Calculated properties

With HSE06+D3(BJ), we obtain for SiS2 in Pna21 a calculated lowest direct bandgap of 4.313 eV.

Calculations on Zr3SeS5 in R3 with evGW0@r2SCAN yield a calculated lowest direct bandgap of 2.332 eV.

Calculations on the indium aluminum nitride InAl2N3 in I-4m2 (uniaxial strain ∥ [110]: +3%) with HSE06 yield a calculated lowest direct bandgap of 2.837 eV.

With HSE06+D3, we obtain for SiSSe in Ima2 (at 6 gigapascals) a calculated lowest direct bandgap of 3.253 eV.

Calculations on SnPbSi2S6 in P312 with HISS yield a calculated lowest direct bandgap of 1.942 eV.

Calculations on the cesium rubidium selenide CsRbSe in F-43m with HSE06 yield a calculated lowest direct bandgap of 3.068 eV, a Hill shear modulus of 5.68 GPa, a Hill-averaged Young's modulus of 15.00 GPa, an elastic modulus C11 of 24.30 GPa, an elastic modulus C12 of 8.86 GPa and an elastic modulus C44 of 4.61 GPa.

Calculations on the copper cadmium gallium telluride CuCdGaTe3 in Cm with HSE06 yield a calculated lowest direct bandgap of 0.946 eV.

With HSEsol, we obtain for CaZn3SeTe3 in R3m a calculated lowest direct bandgap of 2.096 eV.

With PBE0, we obtain for SnGe2SiO8 in P-4 a calculated lowest direct bandgap of 5.986 eV.

With MVS, we obtain for the bismuth aluminum telluride BiAlTe3 in P21/m (lattice parameters set to BiSbTe3 values) a calculated lowest direct bandgap of 1.296 eV.

Calculations on ZrOSe in P4/nmm (on the lattice of ZrOS) with r²SCAN yield a calculated lowest direct bandgap of 0.666 eV.

With r2SCAN+D4, we obtain for orthorhombic Sb2Se3 (biaxial ε_∥ = -3%, (100) plane) a calculated lowest direct bandgap of 1.058 eV. Experiment gives unstrained Sb2Se3 (orthorhombic, Pnma) a smallest direct gap of 1.17 eV (298 K).

With r2SCAN+rVV10, we obtain for Cd3GeI8 in R-3m (biaxial ε_∥ = -0.5%, (0001) plane) a calculated lowest direct bandgap of 2.574 eV.

Calculations on In3AsS3 in Cm with TASK yield a calculated lowest direct bandgap of 1.535 eV.

Calculations on Sr2NH in P-3m1 with DD-r2SCANH yield a calculated lowest direct bandgap of 3.007 eV.

With GLLB-SC, we obtain for scheelite-type CaMoO4 in I41/a (+1.5% uniaxial strain along [110]) a calculated lowest direct bandgap of 5.747 eV. When unstrained CaMoO4 (I41/a) is measured, the band gap is 4.76 eV (single crystal, optical absorption edge).

Calculations on palmierite-type Ba3Nb2O8 with evGW0@r2SCAN yield a calculated lowest direct bandgap of 6.381 eV.

Calculations on ScSnIO6 in P312 with HSE06 yield a calculated lowest direct bandgap of 2.700 eV.

With DD-PBE0, we obtain for the indium aluminum oxide InAlO3 in R3m a calculated lowest direct bandgap of 4.848 eV.

With TASK, we obtain for the scandium indium nitride Sc2InN3 in Immm (biaxial ε_∥ = +1.6%, (010) plane) a calculated lowest direct bandgap of 2.393 eV.

With PBEsol, we obtain for Sn2PbSiO8 in C2/m (lattice parameters set to Sn2GeSiO8 values) (remark: doubtful: two programs disagree under PBEsol) a calculated lowest direct bandgap of 1.320 eV.

With mBEEF, we obtain for InSb3Se2Te4 in R3m (lattice parameters set to BiSb3Se2Te4 values) a calculated lowest direct bandgap of 0.368 eV.

Calculations on 6H-SiC (at 7.5 gigapascals) with DD-RSH-CAM yield a calculated lowest direct bandgap of 4.403 eV. Experiment gives SiC (3C, F-43m) at ambient pressure a smallest direct gap of 5.8 eV (X5v-X1c critical point transition, assigned with band calculation, reflectivity).

Calculations on the barium tungsten selenide BaW2Se6 in C2/m with HSE06 yield a calculated lowest direct bandgap of 1.038 eV.